We ran PBEsol on alpha-Si3N4 (space group P31c) and found that its average volume per atom is 10.5 A^3/atom. In the lab, Si3N4 (P31c) shows a volume of 10.49 Å³/atom (diffraction).
When Mn2SSe (space group C222) is calculated with PBE, the average volume per atom is 22.4 A^3/atom.